Calculated properties

Compound; Space group; Case; Functional; Remark; Result; experimental value
Tl3GdBr6; C2; -; r2SCAN+rVV10; the magnetic order is undecided; "largest atomic moment 6.97 μB; magnetisation 0.21 T; lead of parallel spins over the best other order 0.0 meV per magnetic atom"; -
Li2PtSb; F-43m; V_Sb^×; r2SCAN meta-GGA; -; change of the net moment by a vacancy 0.00 μB; -
Cd2Sn2AsP3; C2; -; r2SCAN+rVV10; -; "density 5.06 g/cm³; energy above competing phases 2 meV/atom; cohesive energy 3.07 eV/atom"; -
Ca3ZnO; Pm-3m; (210) surface; r2SCAN meta-GGA; -; work function 2.85 eV; -
cubic zirconium tungstate; P213; -; DD-r2SCANH with spin-orbit coupling; -; theoretical band gap 6.65 eV; optical gap = 4.0 eV (at an unstated temperature)
Sr2(O2)F2; C2/m; -; r2SCAN+rVV10; -; "density 4.44 g/cm³; energy above competing phases 24 meV/atom; cohesive energy 5.09 eV/atom"; -
SrZrTeO6(0001) slab; P312; -; r2SCAN meta-GGA; -; adsorption energy of H2O -1.13 eV; -
EuAu2Hg(110) slab; Cmcm; -; r2SCAN meta-GGA; on (110), next to Au, Eu and Hg; "barrier to splitting adsorbed H2 in r2SCAN 0.71 eV; barrier to splitting gaseous H2 in r2SCAN 0.623 eV; energy of H2's fragments side by side in r2SCAN 0.63 eV; transition-state energy for splitting H2 in r2SCAN 0.62 eV"; -
wurtzite zinc selenide(10-10) slab; -; -; r2SCAN meta-GGA; -; surface energy 0.38 J/m2; ZnSe (F-43m): surface energy = 0.6 J/m² ((110) face, fracture energy, fracture experiments)
1:2 ordered perovskite barium magnesium niobate; -; -; r2SCAN+rVV10; -; formation energy -3.29 eV/atom; -
Au2AsP2; C2/m; -; r2SCAN meta-GGA; -; theoretical band gap 0.00 eV; -
YZr3N4; R-3m; -; r2SCAN meta-GGA; -; formation energy -1.95 eV/atom; -
YMn4Al8; I4/mmm; -; r2SCAN meta-GGA; -; volume 15.5 Å³/atom; -
Fe3Pd13; Amm2; -; r2SCAN meta-GGA; -; "density 11.06 g/cm³; energy above competing phases 17 meV/atom; cohesive energy 4.33 eV/atom; states at Fermi level 0.61 per eV per atom"; -
B2O3 (boron oxide); R-3c; -; r2SCAN meta-GGA; -; "density 1.75 g/cm³; energy above competing phases 23 meV/atom; cohesive energy 6.70 eV/atom"; "B2O3 (amorphous, vitreous): density = 1.8766 g/cm³ (273 K); B2O3 (phase not stated): cohesive energy = 754.43 kcal/mol (single crystal, atomization enthalpy at 298.15 K)"
Mn2FeTaO6; R3; -; r2SCAN+U; -; capacity on filling it with Li 60 mAh/g; -
Y3N2; R-3m; -; r2SCAN+rVV10; -; "density 5.34 g/cm³; energy above competing phases 32 meV/atom; cohesive energy 6.12 eV/atom; states at Fermi level 0.39 per eV per atom"; -
LT-zirconium molybdate; -; -; DD-r2SCANH with spin-orbit coupling; -; theoretical band gap 6.04 eV; -
Sr2SnO4 (strontium orthostannate); P42/ncm; -; r2SCAN meta-GGA; -; formation energy -2.64 eV/atom; -
tau-boride Hf2Ni21B6; -; -; r2SCAN meta-GGA; -; bulk modulus 245 GPa; -
Zr2Ni2Pd; P4/mbm; -; r2SCAN meta-GGA; -; formation energy -0.56 eV/atom; -
Ca16CoSi7O32; P1; -; r2SCAN0; -; theoretical band gap 4.51 eV; -
GdNiGa2(100) slab; Cmmm; -; r2SCAN meta-GGA; -; work function 4.16 eV; -
Sr2AuSb; Fm-3m; -; derived from a search for surface states (r2SCAN); -; share of the crystal's semilocal gap that the face keeps 93 %; -
VTc; Pm-3m; (110) surface; r2SCAN meta-GGA; -; work function 4.71 eV; -
MgHf3N4; Pm-3m; -; r2SCAN meta-GGA; -; theoretical band gap 0.00 eV; -
rock-salt sodium bromide; Fm-3m; -; r2SCAN+rVV10; -; "density 3.33 g/cm³; cohesive energy 3.11 eV/atom"; density = 3.21 g/cm³ (cubic, 293 K), cohesive energy = 581 kJ/mol (heats of formation)
Ga4AsP3; P-43m; -; r2SCAN meta-GGA; -; bulk modulus 84 GPa; -
Ca2Sn2As3P; C2; -; DD-RSH-CAM with spin-orbit coupling; -; theoretical band gap 1.53 eV; -
ZrMo2Al4; I4/mmm; -; r2SCAN meta-GGA; -; volume 16.4 Å³/atom; -
TiBe12 (titanium beryllide); I4/mmm; (101) facet; r2SCAN meta-GGA; -; surface energy 2.42 J/m2; -
MgCdTe2; Pmn21; -; HSE06 hybrid DFT; -; theoretical band gap 2.34 eV; -